Computed values

Calculations on LuRh₃B₂ (space group #191) with GGA-PBEsol yield a coherence length without defects of 129 nm, a product of λ and the phonons' mean square energy of 386 meV², a spread of the superconducting gap over the Fermi surface of 108 %, a London penetration depth without defects of 52 nm and a logarithmic mean energy of the phonons that couple of 12.2 meV. Calculations on KCuTe (space group #194) with r²SCAN yield an electronic permittivity of 6.52, a lowest optical vibration at Γ of 42 cm⁻¹ and a highest vibration at Γ, with the longitudinal shift of 189 cm⁻¹. With r²SCAN, we obtain for ThSb (space group Pm-3m) a formation energy of -0.9 eV per atom. With r²SCAN, we obtain for strontium zinc tantalate (space group #164) a density-of-states mass of the electrons of 0.88 mₑ, an electron mass in the lightest direction of 0.76 mₑ, an electron mass in the heaviest direction of 1.24 mₑ, an electrons' distance to the next band at their edge of 0.19 eV, a density-of-states mass of the holes of 8.19 mₑ and a hole mass in the lightest direction of 0.97 mₑ. With r²SCAN, we obtain for Tl₂DyCuTe₃ (space group #160) a volume of 32 Å³ per atom. Calculations on molybdic anhydride (space group #7) with r²SCAN yield an electronic permittivity of 5.24, a lowest optical vibration at Γ of 65 cm⁻¹, a highest vibration at Γ, with the longitudinal shift of 1023 cm⁻¹ and a mean frequency of the polar vibrations of 104 cm⁻¹. Experiment gives MoO3 (Pnma) an electronic permittivity of 5.7. With r²SCAN, we obtain for Li₂CdSe₂ (space group #160) a difference 1/ε∞ − 1/ε0 behind the cooling of 0.0860. Calculations on HgMnCl₄ (space group #166) with r2SCAN+U+rVV10 (remark: or more) yield a hole mass in the heaviest direction of 50 mₑ. With r2SCANh, we obtain for La₂Pt₂I (space group #187) a largest atomic moment of 0.20 μB and a magnetisation of 0.10 T. With r²SCAN, we obtain for CsKLiGaF₆ (space group #129) a volume of 14 Å³ per atom. With r2SCAN+rVV10, we obtain for KNa2Nb3O9 (space group P3c1) a lowest optical vibration at Γ of 78 cm⁻¹ and a highest vibration at Γ, with the longitudinal shift of 925 cm⁻¹. Calculations on Si₇O₁₃ (space group #4) with r²SCAN yield a calculated band gap of 4.8 eV. With r2SCAN+rVV10, we obtain for antimony telluride iodide (space group #156) a formation energy of -0.3 eV per atom. In the lab, SbTeI (C2/m) shows a formation enthalpy of -55.9 kJ/mol (at 298 K, by electromotive force measurements). With r²SCAN, we obtain for Y2Si2O(P2O7)3 (space group R-3c) (remark: without LO-TO splitting) a highest zone-center phonon of 1309 cm⁻¹. Calculations on lead niobate (space group #15) with r²SCAN yield a magnetic moment of 0.0 μB per atom. With HSE, we obtain for K2HgP2O7 (space group C2/c) a calculated least direct gap of 4.26 eV.